## RbKSb2O6 (space group P4/mmm)
MACE-MPA-0 (machine-learned potential) results
bulk elastic modulus: 126 GPa

## rock-salt TiN (space group Fm-3m), +1% uniaxial strain along [110]
GFN1-xTB (tight binding) results
strain-induced change in total energy: 0.821 meV/atom
uniaxial stress σ (positive in tension): 2.610 GPa

## tetragonal PbTiO$_{3}$ (space group P4mm)
SCAN results
remark: doubtful: it includes the strain energy of another functional's geometry
energy relative to the Pm$\bar{3}$m phase: -26.79 meV/atom

## ordered Mg$_{0.75}$Zn$_{0.25}$O (space group Cmmm)
PBE+D3(BJ) results
calculated smallest direct gap: 3.237 eV

## Ca$_{2}$Ta$_{2}$O$_{7}$ (space group Fd$\bar{3}$m), +1.5% equibiaxial strain in (111)
CHGNet 0.3.0 (machine-learned potential) results
strain-induced change in total energy: 5.302 meV/atom
average in-plane normal stress (+ tensile, − compressive): 4.140 GPa

## TlSe-type TlInS$_{2}$, +1.5% [001]/[100] shear strain
GW (G₀W₀@PBEsol) results
calculated energy gap: 1.63 eV
lab value: unstrained TlInS2 (monoclinic layered, C2/c): band gap = 2.23 eV (300 K, optical measurements)

## Ni$_{2}$Co$_{21}$B$_{6}$ (space group Fm$\bar{3}$m)
PBE results
E$_{form}$: -0.13 eV atom⁻¹

## ilmenite-type MnGeO$_{3}$, +0.8% equibiaxial strain in (0001)
PBE results
maximum local spin moment: 4.765 μB
lab value: unstrained MnGeO3 (R-3): ordered moment = 4.6 μB (for Mn, 4.2 K, time-of-flight neutron powder diffraction)

## AgCu$_{4}$Al$_{5}$ (space group C2/m), uniaxial strain ε = +2.4% along [010]
PBE results
volume per atom: 15.0 Å³ per atom

## Al2PAs (space group R3m), -1.2% biaxial strain in the (0001) plane
PET-OMat-S+D3(BJ) (machine-learned potential) results
volume per atom: 21.1 Å³ per atom

## wurtzite InAs (space group P6$_{3}$mc), -2.4% equibiaxial strain in (11$\bar{2}$0)
LDA results
lowest ω$_{opt}$(Γ) (< 0 if imaginary): 32.34 1/cm

## CoFe$_{3}$ (space group C2/m)
MEAM (force field) results
remark: doubtful
Hill-averaged shear modulus G$_{H}$: 54.89 GPa
Young's modulus (Voigt–Reuss–Hill average): 150.0 GPa
Γ-point frequency of the computational cell's topmost phonon branch: 289.0 1/cm
Poisson's ratio (Voigt–Reuss–Hill average): 0.367
v$_{L}$ (polycrystal): 5.674 km s⁻¹
polycrystalline shear wave velocity: 2.603 km s⁻¹

## CuAu-type In$_{0.5}$Ga$_{0.5}$P
LDA results
C$_{33}$: 119.3 GPa
C$_{44}$: 54.99 GPa
Poisson's ratio (Voigt–Reuss–Hill average): 0.273
empirical Vickers hardness estimate: 6.406 GPa
v$_{L}$ (polycrystal): 5.417 km s⁻¹
polycrystalline shear wave velocity: 3.029 km s⁻¹

## C49 HfSi2 (space group Cmcm)
SevenNet-l3i5 (machine-learned potential) results
E$_{form}$: -0.57 eV atom⁻¹

## Ga$_{3}$N$_{2}$P (space group P3m1)
PBEsol results
volume per atom: 14.0 Å³ per atom

## ZrI$_{5}$ (space group Cmcm)
LDA results
density of states within about 0.4 eV of the Fermi energy: 0.528 states/eV per atom